Formula, Symmetry, Case, Method, Remark, Result, experiment
Pt4SeS7, -, sheet, GFN1-xTB (tight binding), -, me* 0.85 m0, -
Pt1 Si2 Ti1, "Pmn2_1, no. 31", -, DFT-PBEsol, -, N(E) within ~0.2 eV of EF 0.431 states/eV per atom, -
C3 Ge1 Si4, "Cm, no. 8", -, DFT-PBEsol, -, average volume per atom 12.6 A^3/atom, -
ordered Hf0.5Ti0.5B2, "P6/mmm, no. 191", +1.2% uniaxial strain parallel to [0001], WC, -, average volume per atom 9.2 A^3/atom, -
Ge1 Pd1 Pt1 Si1, "Pmn2_1, no. 31", +1% uniaxial strain parallel to [001], SevenNet-0 (machine-learned potential), -, average volume per atom 16.0 A^3/atom, -
Hf2S2SeTe, -, "sheet, -2.4% biaxial strain in its plane", DFT-PBE, doubtful, work function φ 4.96 eV, -
Zn3As2S2Cl8, C2/m, -, PET-MAD-S 1.6 (machine-learned potential), -, average volume per atom 27.9 A^3/atom, -
Ag1 Co1, "P4mm, no. 99", -, DFT-PBEsol, -, mass density 10.17 g/cm3; mean nearest-neighbor separation 2.568 angstrom; cell length a 2.688 angstrom; c lattice constant 11.30 angstrom; Ag-site bond length averaged over the 12 nearest neighbours 2.749 angstrom, -
Al8 Cu4 La1, "I4/mmm, no. 139", -, PET-MAD-S 1.6 (machine-learned potential), -, average volume per atom 15.5 A^3/atom, -
MgHg7O8, P3m1, -, DFT-PBEsol, -, mass density 9.781 g/cm3; mean nearest-neighbor separation 2.132 angstrom; cell length a 3.510 angstrom; c lattice constant 24.77 angstrom; Hg-site bond length averaged over the 4 nearest neighbours 2.244 angstrom, -
Co4 Mo1 Ru2 W1, "Amm2, no. 38", -, DFT-r2SCAN, -, calculated E_gap 0.00 eV, -
Cd1 F1 H3 Hg1, "Amm2, no. 38", -, PBE+D3(BJ), -, calculated smallest direct gap 2.078 eV, -
D019 Ti3Ga, -, "+1.5% strain along [11-20], no Poisson relaxation", AM05, -, ΔE vs. the undeformed cell 1.757 meV per atom; uniaxial stress σ (positive in tension) 2.690 GPa, -
ordered Si3.5Ge1.5C2, "R3m, no. 160", at 3 GPa, GFN1-xTB (tight binding), -, calculated E_gap 0.00 eV, -
ordered Mg0.5Zn0.5O, "R3m, no. 160", "+2.4% strain along [11-20], no Poisson relaxation", GLLB-SC, -, calculated smallest direct gap 3.657 eV, "Mg0.5Zn0.5O (alloy, P63mc): band gap 4.5 eV (film)"
Al2 N6 Sc3 Y1, "Cm, no. 8", -, PET-OMAD-S (machine-learned potential), -, polycrystalline shear modulus in the Voigt-Reuss-Hill approximation 59.05 GPa; VRH Young's modulus 155.9 GPa; Poisson's ratio (Voigt–Reuss–Hill average) 0.320; longitudinal acoustic velocity (polycrystalline average) 7.529 km/s; vt (polycrystal) 3.875 km/s; Debye temperature derived from elastic moduli 553.3 K, -